- Ga2PN (P-4m2): optB88-vdW excess enthalpy over a mechanical mixture of F-43m GaN and F-43m GaP 227.3 meV atom⁻¹
- CaV2O6 (C2/m), (010) face, 7.3-Å-thick slab: PBEsol ionization energy 7.22 eV
- LaYAl2O6 (R32): PBE (remark: doubtful) m_h* (harmonic average over directions) 1.004 m_0
- CaBi2 (Cmcm), (001) face, 9.0-Å-thick slab: rSCAN work function Φ 3.69 eV
- TiSnO4 (F-43m), point defect Sb_Ti, substitution level 1/4: RPBE total spin moment m_s of the cell 1 μ_B, largest local spin magnetic moment μ_spin 0.171 μ_B
- Zn4Te3S (P-43m): PBE enthalpy of formation -0.54 eV per atom
- TiGeSi (Imm2), (010) face, 5.2-Å-thick slab: PBE mean nearest-neighbour (NN) spacing 2.652 Å, extent of the slab's atomic coordinates along the surface normal 3.537 Å, minimum nearest-neighbour distance 2.619 Å
- TiSi (Cmmm), (010) face, 4.1-Å-thick slab: PBEsol mean nearest-neighbour (NN) spacing 2.601 Å, extent of the slab's atomic coordinates along the surface normal 2.080 Å, minimum nearest-neighbour distance 2.581 Å
- AgNO2 (Imm2): PBE0@PBE calculated min. direct gap 3.987 eV
- Si2GeSn (P3m1): r2SCAN a-axis lattice constant 4.069 Å, unit cell dimension c 6.740 Å
- ZrO2 (P42/nmc), Ta substituting for Zr, 12.5% Ta: PBE a-axis lattice constant 3.621 Å, unit cell dimension c 5.246 Å, mean distance between the dopant and its 4 nearest neighbours 2.000 Å, ΔV/V (per-atom volumes) -0.724 %
- MoSSe, point defect Cl_S in a sheet, biaxially strained in plane by +1%, doped at 1 in 12: PBEsol (remark: doubtful) work function Φ 3.72 eV
- layered LiNbO2: PBEsol atomic volume 9.4 A^3/atom [experiment: volume 9.66 Å³/atom (diffraction)]
- ferroelectric orthorhombic HfO2, neutral point defect V_O (4-fold site), periodic cell with 24 atoms: PBE0@PBE calculated largest spacing between adjacent energy levels near the Fermi level 3.180 eV, calculated energy of the lowest unoccupied state relative to the highest occupied state 2.968 eV [experiment: undoped HfO2 (monoclinic, P21/c): band gap 5.7 eV]
- Cs2AgSbCl6 double perovskite (Fm-3m): r2SCAN m_h* (harmonic average over directions) 0.415 m_0
- hexagonal-diamond Ge (P63/mmc), (11-20) surface, 8.1 Å film, hydrogen-capped: PBEsol ionization energy 4.65 eV
- GeSiN2O (P2_1), point defect S_N (next to 1 Ge and 2 Si), dopant: S, 25%: PBE total spin moment m_s of the cell 1 μ_B, largest local spin magnetic moment μ_spin 0.597 μ_B
- TaGe2 (P6222), (0001) surface, 6.8 Å film: MACE-MPA-0 (machine-learned potential) surface formation energy 1.51 J/m^2
- Ag2ZnSiSe4 (I-4): HSE06@PBE calculated band gap 1.72 eV
- Li2AgNbS4 (P-42m), point defect Br_S, dopant: Br, 12.5%: PBEsol total spin moment m_s of the cell 1 μ_B, largest local spin magnetic moment μ_spin 0.431 μ_B
- Sc2YAlSi4O14 (C2): WC calculated band gap 4.12 eV
- vacancy-ordered double perovskite Cs2MoCl6 (Fm-3m): PBE (remark: doubtful) DOS within ~0.4 eV of E_F 0.416 states/eV per atom, near-E_F spin polarization 99.93 %
- orthorhombic NiGe (Pnma), (001) face, 8.8-Å-thick slab: LDA DOS within ~0.2 eV of E_F 0.523 states/eV per atom
- Co3NiSi8 (Cmmm), neutral point defect Si_i, periodic cell with 24 atoms: PBE DOS within ~0.4 eV of E_F 0.242 states/eV per atom
- α-GeSe, isolated sheet, 2 ML: PBEsol ionization energy 4.60 eV [experiment: GeSe (orthorhombic layered, Pnma): ionisation energy 5.48 eV (XPS)]
- Ga3Al3N5P (P3m1), neutral point defect V_N (site 5 of 5), periodic cell with 36 atoms: PBEsol DOS within ~0.4 eV of E_F 0.161 states/eV per atom
- InGaS3 (Cm): PBE a-axis lattice constant 16.14 Å, lattice parameter b 3.799 Å, unit cell dimension c 7.368 Å, lattice angle β of the conventional cell 102.1 deg
- Ta3MoSe5S3, sheet: PBEsol DOS within ~0.4 eV of E_F 0.528 states/eV per atom, alloy formation energy referenced to the corresponding Mo4Se5S3 and Ta4Se5S3 sheets 6.429 meV atom⁻¹
- Al5P3As2 (Imm2): PBEsol m_h* (harmonic average over directions) 0.298 m_0, modulus of rigidity (Hill average) 43.20 GPa, Young's modulus (Voigt–Reuss–Hill average) 109.8 GPa, isotropic Poisson ratio (VRH) 0.271, estimated Vickers hardness (empirical correlation) 6.524 GPa
- AgAl (R-3m), (11-20) face, 7.4-Å-thick slab: LDA DOS within ~0.2 eV of E_F 0.309 states/eV per atom
- Cd2SSe (R-3m), (11-20) surface, 7.9 Å film: PBE+D4 ionization energy 5.17 eV
- Sn2PtSe6 (R-3): PBE+D3(BJ) (remark: doubtful: the gap is so narrow that the bands may be inverted) m_h* (harmonic average over directions) 0.230 m_0